Computed values

We ran r²SCAN on Na4FeO4 (I-4) and found that its theoretical smallest direct gap is 0.89 eV.
We ran HSE06 on triclinic tantalum pentaiodide (TaI$_{5}$) (P-1) and found that its theoretical smallest direct gap is 1.77 eV.
When trigonal ClCsLaTe$_{2}$ (P-3m1) is calculated with HSE06, the theoretical smallest direct gap is 1.59 eV.
When Gd2CBr2 (P-3m1) is calculated with PBE+D3, the theoretical smallest direct gap is 0.42 eV.
When tetragonal As$_{2}$NaO$_{8}$Pa (I-4m2) is calculated with r²SCAN, the theoretical smallest direct gap is 3.36 eV.
When Hg3ZnTe2Cl4 (P63mc) is calculated with HSE06, the theoretical smallest direct gap is 4.02 eV.
When Mg4TlAs3 (P4/mmm) is calculated with HSE06, the theoretical smallest direct gap is 1.17 eV.
When monoclinic Ba$_{2}$BiO$_{6}$Ta (C2/m) is calculated with r²SCANh, the theoretical smallest direct gap is 3.54 eV, the ρ is 8.06 g/cm³ and the decomposition energy ΔE$_{d}$ (compound minus competing phases) is 15 meV/atom. As measured, Ba2BiO6Ta (R-3) has a band gap of 3.2 eV (film, 40 nm, optical absorption).
When Cd3TeO6 (P21/c) is calculated with PBE, the theoretical smallest direct gap is 0.55 eV.
We ran HSEsol on KZnP (P63/mmc) and found that its theoretical smallest direct gap is 1.65 eV, its ρ is 3.15 g/cm³ and its decomposition energy ΔE$_{d}$ (compound minus competing phases) is -89 meV/atom.
We ran r²SCAN on Cs2SnO3 (Cmcm) and found that its theoretical smallest direct gap is 3.25 eV.
When B-Ta2O5 (C2/c) is calculated with HSE06, the theoretical smallest direct gap is 4.93 eV, the theoretical E$_{g}$ (with SOC) is 4.71 eV, the ρ is 8.73 g/cm³ and the decomposition energy ΔE$_{d}$ (compound minus competing phases) is 9 meV/atom. As measured, Ta2O5 (Amm2) has a band gap of 4.0 eV (powder, diffuse reflectance). As measured, Ta2O5 (orthorhombic) has a density of 8 g/cm³. As measured, Ta2O5 (phase not stated) has a band gap of 4.0 eV (approximate).
When monoclinic Hf$_{2}$N$_{5}$ScTi (Cm) is calculated with HSE06, the theoretical smallest direct gap is 3.17 eV.
We ran HSE06 on cubic LiNaTe (F-43m) and found that its theoretical smallest direct gap is 3.35 eV.
We ran PBE on monoclinic lithium monophosphide (LiP) (P2$_{1}$/c) and found that its theoretical smallest direct gap is 1.10 eV.
We ran HSE06 on trigonal As$_{3}$Au$_{3}$Ba$_{2}$Ra$_{4}$ (P-3m1) and found that its theoretical smallest direct gap is 0.99 eV.
When orthorhombic F$_{4}$HgNa$_{2}$ (Pbam) is calculated with HSE06, the theoretical smallest direct gap is 4.21 eV.
We ran HSE06 on rhombohedral Al$_{3}$O$_{6}$Rh (R3) and found that its theoretical smallest direct gap is 4.47 eV.
When trigonal Ba$_{3}$O$_{9}$Po$_{2}$Th (P-3m1) is calculated with HSE06, the theoretical smallest direct gap is 2.12 eV, the ρ is 7.48 g/cm³ and the decomposition energy ΔE$_{d}$ (compound minus competing phases) is 60 meV/atom.
We ran HSE06 on cubic Ca$_{3}$OSi (Pm-3m) and found that its theoretical smallest direct gap is 0.46 eV. When Ca3OSi (Pnma) is measured, the band gap is 0.87 eV (powder, diffuse reflectance).
When TlAlF4 (I-42m) is calculated with PBE, the theoretical smallest direct gap is 5.60 eV.
We ran r²SCAN+U on orthorhombic Na$_{3}$NiO$_{4}$ (Pmn2$_{1}$) and found that its theoretical smallest direct gap is 0.87 eV.
When rhombohedral Cs$_{2}$H$_{6}$O$_{6}$Sn (R-3) is calculated with r²SCAN+rVV10, the theoretical smallest direct gap is 4.46 eV.
We ran HSE06 on tetragonal scheelite lutetium niobate and found that its theoretical smallest direct gap is 5.45 eV.